DFT results

r2SCAN+D3(BJ) predicts that cubic lanthanum aluminum oxide [Pm$\bar{3}$m] ([110] axis strained uniaxially by -3%) has a cell volume per atom of 10.6 Å³/atom. In the lab, unstrained LaAlO3 (Pm-3m) shows a volume of 11.11 Å³/atom (diffraction).
DFT-PBEsol gives CO$_{4}$Si [C222$_{1}$] a cell volume per atom of 10.2 Å³/atom.
DFT-PBEsol predicts that rock salt lanthanum monophosphide [Fm$\bar{3}$m] has a longitudinal acoustic velocity (polycrystalline average) of 5.217 km/s, a S-wave velocity of the polycrystalline material of 3.015 km/s and an elastic-constant Debye temperature T$_{D}$ of 331.9 K.
PET-OMat-S (machine-learned potential) predicts that CoMn$_{2}$ [Fmmm] has a ΔE$_{f}$ of 0.09 eV per atom.
DFT-PBEsol gives B$_{2}$Co$_{3}$Gd [P6/mmm] ([0001] axis strained uniaxially by -1.5%) a density of electronic states g(E) within roughly 0.2 eV on either side of the Fermi level of 0.554 states/eV per atom, a spin polarization around the Fermi energy of -2.64 %, a maximum spin magnetic moment on a single atom of 6.781 μB and a σ (uniaxial, tension positive) of -3.528 GPa.
DFT (LDA) gives AgLi$_{2}$Sb [Cmcm] (+2.4% (001) biaxial strain, out-of-plane dimension fixed) a theoretical E$_{g}$ of 0.24 eV.
DFT-PBEsol predicts that InAl2P3 [P3m1] (-3.6% biaxial strain in the (0001) plane, other dimensions held) has a ⟨d$_{NN}$⟩ of 2.344 Å, a shortest Al–X distance (X in the first shell) of 2.312 Å and a longest Al–neighbour distance in the first coordination sphere of 2.337 Å.
SevenNet-l3i5 (machine-learned potential) predicts that Al$_{4}$GaO$_{12}$Sc$_{3}$ [R3] has a ΔE$_{f}$ of -3.01 eV per atom.
rVV10 gives ReSSe [R3m] a density of electronic states g(E) within roughly 0.2 eV on either side of the Fermi level of 0.926 states/eV per atom, an average v$_{F}$ of 2.584 10⁵ m/s, a Voigt–Reuss–Hill shear modulus of 17.80 GPa, a modulus of elasticity (Hill average) of 47.23 GPa, a C11 of 96.26 GPa and a C12 of 13.21 GPa.
DFT (LDA) predicts that SrZrO3 [Imma] has a theoretical E$_{g}$ of 3.55 eV.
r2SCAN+SOC gives BiKO$_{6}$Zr$_{2}$ [Fm$\bar{3}$m] a theoretical E$_{g}$ of 0.70 eV.
PBE+D3(BJ) gives F$_{2}$HLi [R$\bar{3}$m] (-2% isotropic strain within the (0001) plane) a theoretical lowest direct band-gap energy E$_{dir}$ of 8.523 eV.
DFT-PBEsol predicts that AsAuCo [P$\bar{6}$2m] (P = 7.5 GPa) has a magnetic moment per atom of 0.26 μB/atom.
DFT (LDA) predicts that CdSnO3 [C2/m] (-2% biaxial strain in the (001) plane) has a cell volume per atom of 13.4 Å³/atom.
AM05 predicts that AuCuSn2 [Pmma] has a density of electronic states g(E) within roughly 0.2 eV on either side of the Fermi level of 0.350 states/eV per atom.
DFT-PBE predicts that AgPtSn$_{2}$ [P$\bar{3}$m1] has a bulk modulus K of 79 GPa.
DFT-r2SCAN gives a nanosheet of SnS$_{2}$ (stannic sulfide) (strained +3% along both in-plane axes) (remark: without LO-TO splitting) a highest Γ-point phonon frequency of 340 cm-1.
WC predicts that a nanosheet of Re$_{2}$SSe$_{3}$ has a density of electronic states g(E) within roughly 0.2 eV on either side of the Fermi level of 0.247 states/eV per atom.
WC gives InP$_{3}$Sb$_{2}$ [P$\bar{6}$m2] a density of electronic states g(E) within roughly 0.2 eV on either side of the Fermi level of 0.341 states/eV per atom.
DFT-PBE gives GeHfO$_{8}$Zr$_{2}$ [P$\bar{4}$m2] a hole eff. mass (directional harmonic avg.) of 1.444 m₀.
DFT-PBE gives Mg$_{4}$O$_{8}$SiSn [P2/m] a theoretical E$_{g}$ of 3.36 eV.
PET-OMat-S (machine-learned potential) predicts that Pb$_{3}$S$_{2}$Te [I4/mmm] (-1.5% [001] uniaxial strain, lateral dimensions fixed) has a strain energy E$_{s}$ of 2.510 meV per atom and a σ (uniaxial, tension positive) of -1.831 GPa.
PET-OMAD-S (machine-learned potential) gives NSTa$_{2}$ [Amm2] ([010] axis strained uniaxially by +2.4%) a strain energy E$_{s}$ of 4.901 meV per atom and a σ (uniaxial, tension positive) of 4.821 GPa.
PET-OMat-S (machine-learned potential) predicts that Ge$_{7}$Zr$_{10}$ [P$\bar{3}$1m] has a Voigt–Reuss–Hill shear modulus of 66.05 GPa, a modulus of elasticity (Hill average) of 166.4 GPa, a C11 of 226.8 GPa, a C12 of 76.94 GPa, a C13 of 60.99 GPa and a C33 of 191.9 GPa.